| crystal | space group | case | theory | result | expt. |
|---|---|---|---|---|---|
| RhNi3Si4 | Pm, No. 6 | - | r²SCAN | magnetic moment 0.00 μB per atom | - |
| Au5MoP4 | P-1, No. 2 | - | r²SCAN+rVV10 | density 11.71 g/cm³; energy above competing phases 66 meV/atom; cohesive energy 4.08 eV/atom; states at Fermi level 0.23 per eV per atom | - |
| Al2FeMg | Cmcm, No. 63 | - | r²SCAN | shear modulus 38 GPa; Young's modulus 97 GPa | - |
| Sr5As2S2 | Pnma, No. 62 | - | r²SCAN | calculated least direct gap 0.82 eV | - |
| L21 MnCo2Sb | - | (331) slab | r²SCAN | work function 4.23 eV | - |
| Lu2SnO4 | R-3 | - | r²SCAN+rVV10 | density 7.98 g/cm³; energy above competing phases 74 meV/atom; cohesive energy 6.59 eV/atom | - |
| AlMn3MoAs4 | Ama2, No. 40 | - | r²SCAN+rVV10 | largest atomic moment 3.75 μB; magnetisation 0.70 T; size of the spin polarisation at Fermi level 12 %; lead of parallel spins over the best other order 24 meV per magnetic atom | - |
| Zn4P2S | P43212, No. 96 | - | HSE | calculated least direct gap 1.99 eV | - |
| Mo2Sb3P2 | P3m1 | - | r²SCAN+rVV10 | volume 20.9 Å³ per atom | - |
| zircon-type ScPO4 | - | - | r²SCAN | volume 10.5 Å³ per atom | volume = 10.50 Å³/atom (diffraction) |
| Bi6MnMg10Te2 | P3m1, No. 156 | - | r²SCAN+rVV10 | bulk modulus 34 GPa | - |
| CrNa2Te2 | Pnnm, No. 58 | - | r²SCAN | calculated least direct gap 1.64 eV | - |
| IrZrPtS5 | Pm, No. 6 | - | a learned potential, harmonic, on a structure that the potential relaxed and DFT didn't | lowest optical phonon at Γ (negative if imaginary) by a learned potential 6 cm⁻¹; highest phonon at Γ without the LO shift by a learned potential 510 cm⁻¹; lowest phonon among the waves that double the cell (negative if imaginary) by a learned potential -82 cm⁻¹; most imaginary phonon (negative, or 0 if there is none) by a learned potential -82 cm⁻¹; top of the phonon spectrum by a learned potential 510 cm⁻¹ | - |
| AlPd2Li | I4/mmm, No. 139 | (301) slab | r²SCAN | work function 3.91 eV | - |
| Re3La3O11 | Pn-3, No. 201 | - | GGA-PBEsol | density 9.25 g/cm³; energy above competing phases 32 meV/atom; states at Fermi level 0.07 per eV per atom | - |
| Li2Mn3Ga2Te8 | P-4 | - | r²SCAN | volume 31.0 Å³ per atom | - |
| BeV5Nb2SiB4 | P4/mcc, No. 124 | - | r²SCAN | shear modulus 170 GPa; Young's modulus 412 GPa | - |
| Th2CuAgN2Te2 | P-4m2, No. 115 | - | r²SCAN | shear modulus 22 GPa; Young's modulus 60 GPa | - |
| InCoBaO4 | P1, No. 1 | - | r²SCAN+U | calculated band gap 1.14 eV | - |
| VCrF8 | P21, No. 4 | - | r²SCAN+U+rVV10 | density 3.29 g/cm³; energy above competing phases 10 meV/atom | - |
| ZrMgO3 | R-3, No. 148 | - | r²SCAN | volume 11.6 Å³ per atom | - |
| In2GaAlAs4 | I-4 | - | r²SCAN | density 5.11 g/cm³; energy above competing phases 7 meV/atom; cohesive energy 3.30 eV/atom | - |
| BaP3 | C2/m, No. 12 | - | r²SCAN | magnetic moment 0.00 μB per atom | - |
| As7TeO20 | C2, No. 5 | - | HSE | calculated least direct gap 1.62 eV; calculated band gap with spin-orbit coupling 1.27 eV | - |
| TiCuS2 | R3m, No. 160 | - | r²SCAN+rVV10 | formation energy -1.13 eV per atom | - |
| Al3ZnSc2 | Fmmm, No. 69 | (110) slab | r²SCAN | work function 3.88 eV | - |
| BiIn | P42/mnm, No. 136 | - | r²SCAN+rVV10 | density 6.72 g/cm³; cohesive energy 2.56 eV/atom; states at Fermi level 0.011 per eV per atom | - |
| GaScN2 | P3m1, No. 156 | - | r²SCAN | shear modulus 94 GPa; Young's modulus 240 GPa | - |
| beta-Fe2O3 | - | - | PBEsol+DMFT at 600 K | magnetic ions' share of the states at the poorer edge of that gap 40 % | - |
| La2SnO4 | P21 | - | r²SCAN+rVV10 | magnetic moment 0.00 μB per atom | - |
| Zn3W4 | Cm, No. 8 | - | r²SCAN | formation energy 0.02 eV per atom | - |
| NiAs-type BiRh | - | - | the RPA on formation and cohesion (on r²SCAN's orbitals) | cohesive energy by the RPA 4.30 eV per atom; formation energy by the RPA -0.22 eV per atom | - |